First-principles data

LDA predicts that K2SCl4I2 in I4/mmm has a volume of 27.0 Å³/atom.

HSE06 gives MgZrO3 in P4mm a calculated smallest direct gap of 4.208 eV.

r²SCAN gives Cs2N3I in P4/mbm a calculated band gap of 4.62 eV.

PET-MAD-S 1.6 (machine-learned potential) predicts that ZrPt2SSe5 in P3m1 (remark: doubtful: it includes the strain energy of another functional's geometry) has an energy of formation of -0.82 eV/atom.

r²SCAN predicts that Zn2SSe in Cm (ε_[100] = -1%, uniaxial) has a longest distance from S to its first shell of neighbours of 2.360 Å and a mean transverse strain of 0.297 %.

SG4 gives Mo8Al in I4/mmm a volume of 15.3 Å³/atom.

OFR2 gives TaCaBa2O6 in C2/m a density of states within about 0.2 eV of the Fermi level of 0.963 states/eV per atom.

r²SCAN gives MoAu4 in C2/m (+2% biaxial strain in the (010) plane) a density of states within about 0.4 eV of the Fermi level of 0.530 states/eV per atom and a largest spin moment on one atom of 2.217 μB.

SG4 gives TaAg2LiSe4 in I-4 (ε_[100] = -4.5%, uniaxial) a volume of 24.9 Å³/atom.

PET-MAD-S 1.6 (machine-learned potential) gives Bi2Ru6Ti4SbAs in Cm (-2% (001) biaxial strain) an energy relative to the unstrained cell of 12.93 meV/atom and a mean in-plane stress, positive in tension of -6.245 GPa.

PBEsol gives GaNbTiC in P-6m2 a volume of 13.7 Å³/atom.

PET-MAD-S 1.6 (machine-learned potential) predicts that Zn5Au in P4/mmm (remark: without LO-TO splitting) has a top optical phonon of 166 cm-1.

rev-vdW-DF2 predicts that Mo3WS2Te6 in Imm2 (remark: doubtful: two programs disagree under rev-vdW-DF2) has a hole mass (harmonic mean over directions) of 1.658 m_e.

PBEsol+SOC gives GaWBr6 in F-43m an energy of formation of -0.57 eV/atom.

SOGGA11 predicts that TiHf2Si2 in C2/m has a volume of 18.3 Å³/atom.

rev-vdW-DF2 gives In2CaSb in P4/mmm a density of states within about 0.2 eV of the Fermi level of 0.426 states/eV per atom.

PBEsol gives SnPtCd2 in Cmc21 a volume of 20.2 Å³/atom.

HSE06 predicts that GaInMo2O8 in Imm2 has a largest spin moment on one atom of 1.053 μB.

MACE-MPA-0 (machine-learned potential) predicts that Pd3Hf in Pm-3m has a volume of 16.1 Å³/atom. Measurements on Pd3Hf (P63/mmc) find a volume of 15.57 Å³/atom (diffraction).

r²SCAN predicts that AuFe4Nb5 in P4/mmm (remark: doubtful) has a bulk modulus of 173 GPa.

PBEsol predicts that Cd7MnSeTe7 in Pmm2 has an energy of formation of -0.34 eV/atom.

PBEsol+U gives LuMg6Ca in P-6m2 a lowest optical phonon at the zone centre (negative if imaginary) of 60.68 cm⁻¹.

PBEsol gives Ni3Au2AgBi2 in Amm2 an energy of formation of 0.19 eV/atom.

LAK gives Ni5TlAs in P4/mmm a volume of 13.8 Å³/atom.